Calculated properties

r²SCAN run on CdZn4S5 (R3m), +2.4% biaxial strain in the (0001) plane finished: volume per atom = 21 Å³/atom
GFN1-xTB (tight binding) run on ordered In0.5Ga0.5N (Cm, no. 8), +0.8% uniaxial deformation along [100] finished: volume per atom = 15 Å³/atom
PBE+U run on MgCoIr3O8 (P63mc, no. 186) finished: volume per atom = 12 Å³/atom
PBE+D3(BJ) run on WMoSe2Te2 (P3m1, no. 156), -1.6% uniaxial deformation along [1-100] finished: volume per atom = 22 Å³/atom
PBE+U run on ScAgCrO4 (Imma) finished: volume per atom = 12 Å³/atom
LDA run on orthorhombic NiGe (Pnma, no. 62) finished: volume per atom = 13 Å³/atom; vs experiment: volume 13.40 Å³/atom (diffraction)
PET-OMAD-S (machine-learned potential) run on Zn3Ge3P4F4 (Imm2, no. 44), pressure: 6 GPa finished: volume per atom = 15 Å³/atom
r²SCAN run on ordered Ge1.5Sn1.5N4 (P-6, no. 174) finished: volume per atom = 14 Å³/atom
WC run on Ti3AlC2 (P63/mmc) finished: volume per atom = 13 Å³/atom
GGA-PBEsol run on MoW2O9 (Cmmm, no. 65), +1.5% uniaxial deformation along [001] finished: volume per atom = 15 Å³/atom
GGA-PBE run on AlPO4 (I-4) finished: volume per atom = 16 Å³/atom; vs experiment: volume 12.94 Å³/atom (diffraction)
revPBE run on Ca2AgSn (Amm2, no. 38), -1.2% (100) biaxial strain finished: volume per atom = 29 Å³/atom
GGA-PBEsol run on Mn (Fm-3m, no. 225), pressure: 6 GPa finished: volume per atom = 10 Å³/atom; vs experiment: Mn (I-43m) at ambient pressure: volume 12.21 Å³/atom (298 K, diffraction)
PET-OMAD-S (machine-learned potential) run on alpha-Ti finished: volume per atom = 17 Å³/atom; vs experiment: volume 17.64 Å³/atom (diffraction)
PET-MAD-S 1.6 (machine-learned potential) run on body-centered cubic Ag finished: volume per atom = 18 Å³/atom; vs experiment: Ag (Fm-3m): volume 17.05 Å³/atom (293 K, diffraction)
GGA-PBEsol run on GeSi11 (P3m1, no. 156) finished: volume per atom = 20 Å³/atom
SevenNet-0 (machine-learned potential) run on L12 Pt3Sn (Pm-3m, no. 221) finished: volume per atom = 17 Å³/atom; vs experiment: volume 16.00 Å³/atom (diffraction)
GGA-PBE run on TaRhCo2 (P4/mmm), -0.75% biaxial strain in the (100) plane finished: volume per atom = 13 Å³/atom
r²SCAN run on RuRhAl2 (Fm-3m, no. 225) finished: volume per atom = 13 Å³/atom
PBE+D3(BJ) run on FeZnAsCl (Cm), +2.4% biaxial strain in the (001) plane finished: volume per atom = 22 Å³/atom
GGA-PBEsol run on γ-Ge3N4, pressure: 6 GPa finished: volume per atom = 10 Å³/atom
LDA run on Ga4Al3As7 (R3m, no. 160) finished: volume per atom = 22 Å³/atom
vdW-DF2 run on NaScHf2O6 (Pmm2) finished: volume per atom = 14 Å³/atom
SevenNet-l3i5 (machine-learned potential) run on KRb3Ni2O4 (Amm2, no. 38), +1.2% (001) biaxial strain finished: volume per atom = 23 Å³/atom